First-principles data

1. Al2TeO6 [P42/mnm]: HSE06 calculated band gap 4.23 eV
2. triclinic MnTlO2 [P-1]: r2SCAN+U largest atomic moment 3.25 μB, magnetisation 0.00 T, lead of parallel spins over the best other order -47 meV per magnetic atom
3. CsAg3Hg2SnAs4Te2Se10 [P1]: r2SCAN+rVV10 density 5.75 g/cm³, cohesive energy 2.86 eV/atom
4. rhombohedral Cd3Mg4Dy [R-3m]: r²SCAN density 5.45 g/cm³, energy above competing phases 91 meV/atom, states at Fermi level 0.51 per eV per atom
5. orthorhombic mercuric selenide (HgSe) [Pnma]: r2SCAN+rVV10 density 8.60 g/cm³, energy above competing phases 38 meV/atom, cohesive energy 1.94 eV/atom; vs expt.: HgSe (F-43m): cohesive energy 1.73 eV per atom; HgSe (tiemannite, F-43m): density 8.26 g/cm³ (given as specific gravity of mineral)
6. Ca2AgAuTi4O12 [P42/nmc]: r²SCAN density 5.77 g/cm³, energy above competing phases 47 meV/atom, cohesive energy 5.89 eV/atom
7. α-LiFeO2-type lithium indium oxide: G0W0 with spin-orbit coupling calculated band gap 3.92 eV; vs expt.: band gap 4.0 eV (tetragonal, powder, UV-vis diffuse reflectance)
8. Ni2AsSe [P-6m2]: r²SCAN shear modulus 44 GPa, Young's modulus 118 GPa
9. hexagonal PbMg2As2 [P63/mmc]: r2SCAN+rVV10 lattice thermal conductivity along a at 300 K by the Boltzmann equation in r2SCAN 0.86 W/(m K), lattice thermal conductivity along b at 300 K by the Boltzmann equation in r2SCAN 0.86 W/(m K), lattice thermal conductivity along c at 300 K by the Boltzmann equation in r2SCAN 1.00 W/(m K), free path beyond which half of the heat is carried at 300 K by the Boltzmann equation in r2SCAN 6.5 nm, mean lattice thermal conductivity with one isotope of each element at 300 K by the Boltzmann equation in r2SCAN 0.92 W/(m K), share of the heat-carrying phonons' scattering that is by four-phonon collisions at 300 K by the Boltzmann equation in r2SCAN 17.0 %
10. ZrWRe2N6 [C2], temperature: 300: r²SCAN share of the heat-carrying phonons' scattering that is by four-phonon collisions at 300 K by the Boltzmann equation in r2SCAN 1.7 %, free path beyond which half of the heat is carried at 300 K by the Boltzmann equation in r2SCAN 136.5 nm
11. orthorhombic ZrHf2N4 [Cmcm]: r²SCAN net magnetic moment 0.00 μB/atom
12. SrCd3O4 [R-3m]: HSE06 net magnetic moment 0.00 μB/atom
13. orthorhombic zirconium monogermanide (ZrGe) [Cmcm]: r²SCAN net magnetic moment 0.00 μB/atom
14. delafossite RhCuO2, gap: HSE06, wavelength: 365, period: 100, width: 30, height: 150: r2SCAN with the gap of HSE06, with independent particles film's refractive index n at 365 nm 3.82, film's extinction coefficient k at 365 nm 0.79
15. rhombohedral Sc4Y3CaTe8 [R-3m]: r²SCAN shear modulus 29 GPa, Young's modulus 76 GPa
16. hexagonal Fe2CuKO4 [P-6m2]: r2SCAN+U shear modulus 56 GPa, Young's modulus 147 GPa